MgHgSn2As3P (P1), +2.25% biaxial strain in the (001) plane by PET-OMat-S (machine-learned potential) (remark: without LO-TO splitting) => highest optical phonon frequency at Γ 312 cm⁻¹
MoIrGeSi (Cmmm) by GGA-PBEsol (remark: without LO-TO splitting) => highest optical phonon frequency at Γ 365 cm⁻¹
baddeleyite TiO2, +3% shear strain between [100] and [010] by r²SCAN (remark: without LO-TO splitting) => highest optical phonon frequency at Γ 800 cm⁻¹ [measured: unstrained TiO2 (rutile, P42/mnm): highest zone-centre phonon = 826 cm⁻¹ (Raman-active B2g mode)]
YTaN2O (Ima2) by SevenNet-0 (machine-learned potential) (remark: without LO-TO splitting) => highest optical phonon frequency at Γ 761 cm⁻¹
Zr2S (P63/mmc), +0.75% uniaxial strain along [0001] by HSE (remark: without LO-TO splitting) => highest optical phonon frequency at Γ 325 cm⁻¹
ordered In0.25Ga0.75P0.75Sb0.25 (P3m1) by GGA-PBEsol (remark: without LO-TO splitting) => highest optical phonon frequency at Γ 361 cm⁻¹
HgBe3Te4 (Amm2) by CHGNet 0.3.0 (machine-learned potential) (remark: without LO-TO splitting) => highest optical phonon frequency at Γ 410 cm⁻¹
TiCoPtGa (I-4m2), at 4 GPa by HSE (remark: without LO-TO splitting) => highest optical phonon frequency at Γ 298 cm⁻¹
CaNiC2 (Amm2) by MACE-MPA-0 (machine-learned potential) (remark: without LO-TO splitting) => highest optical phonon frequency at Γ 1510 cm⁻¹
Al2Te5 (Cmc2_1) by r²SCAN+D3(BJ) (remark: without LO-TO splitting) => highest optical phonon frequency at Γ 387 cm⁻¹
CaGeAs2O8 (C2/m) by MACE-MPA-0 (machine-learned potential) (remark: without LO-TO splitting) => highest optical phonon frequency at Γ 894 cm⁻¹
ordered BeSn0.5Ge0.5P2 (I-4) by PET-OMAD-S (machine-learned potential) (remark: without LO-TO splitting) => highest optical phonon frequency at Γ 608 cm⁻¹
Mo2Ni (I4/mcm) by BEEF-vdW (remark: without LO-TO splitting) => highest optical phonon frequency at Γ 327 cm⁻¹
RbBrCl2 (P6_3/mmc) by PET-MAD-S 1.6 (machine-learned potential) (remark: without LO-TO splitting) => highest optical phonon frequency at Γ 272 cm⁻¹
ordered CsNa1.5Li0.5Sb0.5As0.5 (Pm) by r²SCAN+D3(BJ) (remark: without LO-TO splitting) => highest optical phonon frequency at Γ 289 cm⁻¹
Zr4Ta4Al3Ga (Amm2) by PET-OMAD-S (machine-learned potential) (remark: without LO-TO splitting) => highest optical phonon frequency at Γ 339 cm⁻¹
Pd3Au (I4/mmm), -2.25% biaxial strain in the (100) plane by HSE (remark: without LO-TO splitting) => highest optical phonon frequency at Γ 197 cm⁻¹
ScTiZr6Cu4 (I4mm), -2.4% biaxial strain in the (001) plane by SevenNet-l3i5 (machine-learned potential) (remark: without LO-TO splitting) => highest optical phonon frequency at Γ 218 cm⁻¹
Fe2GaV (Fm-3m) by PET-MAD-S 1.6 (machine-learned potential) (remark: without LO-TO splitting) => highest optical phonon frequency at Γ 311 cm⁻¹
Sc3O (P6_3/mcm) by SevenNet-0 (machine-learned potential) (remark: without LO-TO splitting) => highest optical phonon frequency at Γ 480 cm⁻¹
Na2PtP2 (Cmcm) by PET-OMAD-S (machine-learned potential) (remark: without LO-TO splitting) => highest optical phonon frequency at Γ 457 cm⁻¹
Ni2GaZn (P6_3/mmc) by GGA-PBEsol (remark: without LO-TO splitting) => highest optical phonon frequency at Γ 276 cm⁻¹
YIn4P5 (I-4m2) by PET-OMat-S (machine-learned potential) (remark: without LO-TO splitting) => highest optical phonon frequency at Γ 331 cm⁻¹
CdPb3Te4 (Pmm2), on the lattice of CdHg3Te4 by r²SCAN (remark: without LO-TO splitting) => highest optical phonon frequency at Γ 179 cm⁻¹
Heusler Co2MnGa, +4.5% uniaxial strain along [111] by PET-OMat-S (machine-learned potential) (remark: without LO-TO splitting) => highest optical phonon frequency at Γ 260 cm⁻¹ [measured: Co2MnGa (Fm-3m): highest zone-centre phonon = 260 cm⁻¹ (film, room-temperature infrared reflectance and transmittance)]
SnGeSi2O8 (Immm) by GGA-PBEsol (remark: without LO-TO splitting) => highest optical phonon frequency at Γ 878 cm⁻¹
LiZnGe (F-43m) by vdW-DF3-opt1 (remark: without LO-TO splitting) => highest optical phonon frequency at Γ 438 cm⁻¹
fergusonite LaNbO4 (C2/c), -1% biaxial strain in the (010) plane by r²SCAN (remark: without LO-TO splitting) => highest optical phonon frequency at Γ 808 cm⁻¹ [measured: LaNbO4 (C2/c): highest zone-centre phonon = 803 cm⁻¹ (at room temperature, by Raman spectroscopy, on a polycrystal)]
L12 NbRh3, -2% biaxial strain in the (111) plane by PET-OMat-S (machine-learned potential) (remark: without LO-TO splitting) => highest optical phonon frequency at Γ 242 cm⁻¹
Pd2Si3 (P6_3/mmc) by GGA-PBEsol (remark: without LO-TO splitting) => highest optical phonon frequency at Γ 331 cm⁻¹
CoNiAg4 (P4/mmm), on the lattice of CoNiCu4 by GGA-PBEsol (remark: without LO-TO splitting) => highest optical phonon frequency at Γ 389 cm⁻¹
Sr3Lu4O9 (R32) by MACE-MPA-0+D3(BJ) (machine-learned potential) (remark: without LO-TO splitting) => highest optical phonon frequency at Γ 666 cm⁻¹